Simulation summary

formula & space group & system & method & remark & result & experiment \\
\hline
thallium oxide (Tl$_{2}$O) & - & 2D slab & DFT-LDA & - & EA 4.51 eV & - \\
InP & I-4m2 & Sn substituting for In, under -0.5% of biaxial strain in the (001) plane, 1 in 16 & DFT (PBE) & - & a-axis lattice constant 4.192 Å; c lattice constant 6.037 Å; doped-site bond distance d$_{avg}$, averaged over the 4 nearest neighbours 2.578 Å; ΔV/V (per-atom volumes) 0.849 % & - \\
GaS & P-6m2 & - & PET-MAD-S 1.6+D3(BJ) (machine-learned potential) & - & volume 21.3 Å³/atom & GaS (P63/mmc): volume = 21.57 Å³/atom (diffraction) \\
TiPt$_{8}$ intermetallic & I4/mmm & (001) slab, d$_{slab}$ = 3.9 Å & DFT (PBE) & - & specific surface energy 2.02 J m⁻² & - \\
BaSrBiSb5 & P4/mmm & - & MACE-MPA-0 (machine-learned potential) & - & single-crystal elastic constant C44 10.26 GPa; frequency of the highest optical mode at Γ in the computed cell 113.5 cm-1; polycrystalline Poisson's ratio ν (Hill average) 0.398; polycrystalline longitudinal sound velocity 2.846 km/s; aggregate shear-wave velocity V$_{S}$ 1.174 km/s; Debye temperature (elastic) 125.8 K & - \\
TiMoCoAl5 & P4/mmm & neutral Al vacancy (next to 8 Al and 4 Mo), 32-atom cell & DFT (PBE) & - & density of electronic states g(E) within roughly 0.4 eV on either side of the Fermi level 0.830 states/eV per atom & - \\
ordered W$_{0.25}$Mo$_{0.75}$Se$_{2}$ & Pmm2 & - & GFN1-xTB (tight binding) & - & theoretical max. energy gap near E$_{F}$ 1.108 eV; theoretical energy of the lowest unoccupied state relative to the highest occupied state 1.108 eV & - \\
ordered Hf$_{0.75}$Zr$_{0.25}$S$_{0.25}$Se$_{1.75}$ & Cm & - & HSE06@PBE & - & theoretical smallest direct gap 0.991 eV & - \\
chalcopyrite AgInSe$_{2}$ & - & (110) slab, d$_{slab}$ = 6.6 Å & PBEsol+D3(BJ) & - & IP 5.70 eV & - \\
hafnium tin sulfide (HfSnS$_{4}$) & Imma & (110) slab, d$_{slab}$ = 10.4 Å & DFT (PBEsol) & doubtful: it includes the strain energy of another functional's geometry & specific surface energy 0.42 J m⁻² & - \\
TaPbSe2 & P-6m2 & (11-20) surface, 6.8 Å film & r2SCAN+rVV10 & - & theoretical electronic band gap 0.00 eV & bulk TaPbSe2 (P-6m2): band gap = 0 eV (a metal, no gap) \\
L12 Ag$_{3}$Au & Pm-3m & - & RPBE & - & volume 18.9 Å³/atom & - \\
ordered MoS$_{1.5}$Se$_{0.5}$ & P2$_{1}$/m & 2D slab, 2L & hybrid DFT (HSE06) & - & IP 6.13 eV & - \\
hexagonal Na$_{3}$Bi & P6$_{3}$/mmc & (0001) slab, d$_{slab}$ = 9.6 Å & hybrid DFT (HSE06) & - & theoretical electronic band gap 0.53 eV & Na3Bi (bilayer (two triple layers), (001) oriented, P63/mmc): band gap = 0.41 eV (few layers, film, 2 layers, 5 K, scanning tunnelling spectroscopy) \\
LaScSi$_{2}$O$_{7}$ & C2 & neutral vacant Si site, 33-atom host supercell & DFT (PBEsol) & - & net spin magnetization integrated over the cell 2 μB; largest local magnetic moment (spin contribution) 0.807 μB & - \\
Cs2GeCl6 & Fm-3m & (111) surface, 17.7 Å film & DFT (r2SCAN) & - & theoretical electronic band gap 2.70 eV & - \\